AgCd₃Ta₆ (Amm2, no. 38) was studied in DFT (r2SCAN), where its atomic volume equals 19 Å³ per atom.
Within hybrid DFT (HSE06), stannite-type HgCu₂SiTe₄ is found to have an atomic volume of 28 Å³ per atom.
Within hybrid DFT (HSE06), Tl₂LaAcSe₄ (P2/m, no. 10) is found to have an atomic volume of 34 Å³ per atom.
Within DFT (r2SCAN), SnSc₂Te (R3m, no. 160) is found to have an atomic volume of 26 Å³ per atom.
SnCdPb₂Se₄ (R-3m, no. 166) was studied in DFT (PBEsol), where its atomic volume equals 26 Å³ per atom.
Within HSE12s, Li6AsSb (P-6m2) is found to have an atomic volume of 18 Å³ per atom.
Within DFT (r2SCAN), PdNaCsH₂ (I4mm, no. 107) is found to have an atomic volume of 22 Å³ per atom.
Within optB88-vdW, B₂Al₂N₃As (Pmm2, no. 25) is found to have an atomic volume of 10 Å³ per atom.
YGa4AlAs6 (P3m1) was studied in r²SCAN+D3(BJ), where its atomic volume equals 24 Å³ per atom.
HfCs₂F₆ (P-3m1, no. 164) was studied in DFT (PBEsol), where its atomic volume equals 19 Å³ per atom. Measurements on it find a volume of 19.65 Å³/atom (diffraction).
Pt₂YLa (Amm2, no. 38) ((001)-plane biaxial strain: -0.8%) was studied in DFT (PBEsol), where its atomic volume equals 23 Å³ per atom.
In2Ga2AsSb3 (P3m1) was studied in DFT (r2SCAN), where its atomic volume equals 30 Å³ per atom.
In₂C₃N₆ (C2/m, no. 12) (+1.5% uniaxial deformation along [100]) was studied in r²SCAN+D4, where its atomic volume equals 12 Å³ per atom.
Al₂Zn₂MgLa (P-3m1, no. 164) was studied in DFT (r2SCAN), where its atomic volume equals 20 Å³ per atom.
Within r²SCAN+D3(BJ)-ATM, Zn₃CdBe₃Te₇ (R3m, no. 160) is found to have an atomic volume of 27 Å³ per atom.
Within PET-OMat-S+D3(BJ) (machine-learned potential), CsAlSi (P63/mmc) is found to have an atomic volume of 32 Å³ per atom.
Within DFT (PBEsol), Al₂In₄AsSb₅ (P3m1, no. 156) ((0001)-plane biaxial strain: -2%) is found to have an atomic volume of 31 Å³ per atom.
Within DFT (PBEsol), NbFr₂SeCl₅ (I4mm, no. 107) (-1.5% uniaxial deformation along [001]) is found to have an atomic volume of 32 Å³ per atom.
Zn₂YGe (P4/mmm, no. 123) ((001)-plane biaxial strain: +2.4%) was studied in DFT (PBEsol), where its atomic volume equals 19 Å³ per atom.
Within r²SCAN+D3(BJ), ordered Cs₁.₅Rb₀.₅Se (P-4m2, no. 115) is found to have an atomic volume of 47 Å³ per atom.
Within r²SCAN+SOC, Ba4CuZn (P4/mmm) is found to have an atomic volume of 42 Å³ per atom.
Within r²SCAN+D3(BJ)-ATM, Cd₂MgSe₃ (P3m1, no. 156) is found to have an atomic volume of 28 Å³ per atom.
Within PBEsol+D3, Ag₂KRbTe₂ (C2/m, no. 12) is found to have an atomic volume of 31 Å³ per atom.
Within PET-OMAD-S (machine-learned potential), ZnPtBaGe₂ (I-4m2, no. 119) is found to have an atomic volume of 21 Å³ per atom.